AgCoZn2 [P4/mmm], biaxially strained by +1% in the (001) plane | DFT (PBEsol) (remark: doubtful) | electronic density of states near the Fermi level (within about 0.2 eV) 0.473 states/eV per atom
Hf2O6Sn [P-3m1] | MACE-MPA-0 (machine-learned potential) | atomic volume 11 Å3/atom
SnO2 (tin dioxide) [P3221] | DFT (PBEsol) (remark: without LO-TO splitting) | highest-frequency Γ mode without LO–TO splitting 752 cm⁻¹; vs experimental value: SnO2 (rutile, P42/mnm): highest zone-centre phonon = 779.5 cm⁻¹ (powder, 80 K, Raman spectroscopy)
ordered VS1.75Se0.25 [R3m] | DFT (PBE) | atomic volume 18 Å3/atom